compound & space group & case & observed & theory & result \\
\hline
NiAs-type manganese monoselenide & - & - & MnSe (F-43m): band gap 3.4 eV (film) & DFT-HSE06 & computed least direct gap 2.65 eV \\
NaSrP & P-62m & - & - & DD-r²SCANH with spin-orbit coupling & computed band gap 2.49 eV \\
orthorhombic calcium dichloride & Pnnm, no. 58 & - & - & DFT-r2SCAN & net magnetic moment 0.00 μB per atom \\
Ca3Au4P4 & P-3m1, no. 164 & - & - & r²SCAN+rVV10, for the best-conducting or the mean polarisation & energy of the lowest plasmon for the best-conducting or the mean polarisation 1.59 eV \\
BaGaSiH & P-3m1, no. 164 & - & BaGaSiH (P3m1): volume 21.11 Å³/atom (diffraction) & r²SCAN+D3 & volume 20.5 Å³ per atom \\
SrZnSnSe4 & I222 & - & SrZnSnSe4 (orthorhombic): density 5.009 g/cm³ (X-ray density) & r²SCAN+rVV10 & density 5.06 g/cm³; cohesive energy 3.63 eV/atom \\
SrAlGeH & P3m1, no. 156 & - & - & r²SCAN+rVV10 & formation energy -0.63 eV per atom \\
KBiP2S6 & Pc, no. 7 & - & - & r²SCAN+rVV10 & density 3.56 g/cm³; cohesive energy 3.52 eV/atom \\
BaPbS2 & Pm & - & - & r²SCAN+rVV10 & density-of-states mass of the electrons 0.34 mₑ; electron mass in the lightest direction 0.21 mₑ; electron mass in the heaviest direction 0.83 mₑ; electrons' distance to the next band at their edge 0.70 eV; density-of-states mass of the holes 0.42 mₑ; hole mass in the lightest direction 0.35 mₑ \\
KCa4Ta3S12 & I-42d, no. 122 & - & - & r²SCAN with independent particles and HSE06's gap, at 589 nm & birefringence at 589 nm, if that lies below the direct gap 0.063; refractive index at 589 nm, if that lies below the direct gap 2.35 \\
Mg2SbI & P-3m1, no. 164 & - & - & r²SCAN+rVV10 & volume 29.7 Å³ per atom \\
rock salt titanium(III) nitride & Fm-3m, no. 225 & - & - & r²SCAN+rVV10 & net magnetic moment 0.00 μB per atom \\
rhombohedral GeSe & R3m & - & GeSe (Pnma): volume 22.57 Å³/atom (diffraction) & optB86b-vdW & volume 23.0 Å³ per atom \\
LuFeSn & F-43m, no. 216 & - & - & DFT-r2SCAN & density 8.62 g/cm³; energy above competing phases 336 meV/atom; cohesive energy 4.20 eV/atom; states at Fermi level 1.19 per eV per atom \\
ScCuSn & P63mc & - & - & phonons alone in r²SCAN, at 300 K & mean free path of electrons at 300 K in r2SCAN 30.1 nm \\
AuSbTe3 & R3m, no. 160 & - & - & optB86b-vdW & volume 28.2 Å³ per atom \\
cubic double perovskite Ba2BiSbO6 & - & - & - & DFT-r2SCAN & mean electron effective mass 0.34 electron masses \\
Hf3InB & Pm-3m, no. 221 & - & - & DFT-PBEsol & resistivity at 300 K of a square wire 8 nm wide 70.0 μΩ cm \\
NaNbO2F2 & Pc, no. 7 & - & - & r²SCAN+rVV10 & lowest optical vibration at Γ 77 cm⁻¹; highest vibration at Γ, with the longitudinal shift 919 cm⁻¹ \\
Mg2Al & P-62m, no. 189 & - & - & DFT-PBEsol & formation energy 0.01 eV per atom \\
LuZr2Be3B3 & P-6m2, no. 187 & - & - & DFT-r2SCAN & share of sunlight that a flat surface absorbs 42 %; plasmonic quality −ε1/ε2 at 633 nm 0.40; reflectance at 633 nm 59 % \\
Y2Mg2Ru & I4/mmm, no. 139 & - & - & DFT-r2SCAN & density 4.56 g/cm³; energy above competing phases -8 meV/atom; cohesive energy 3.84 eV/atom; states at Fermi level 0.47 per eV per atom \\
KLiTe & P4/nmm, no. 129 & - & - & r²SCAN with spin-orbit coupling & valley splitting of the valence edge in r2SCAN 0.000 meV \\
Na2HfSe3 & C2/m & start: r²SCAN & - & G₀W₀@r²SCAN & least direct gap by G0W0 from r2SCAN 3.11 eV; excess of the least direct gap over the band gap by G0W0 from r2SCAN 0.17 eV \\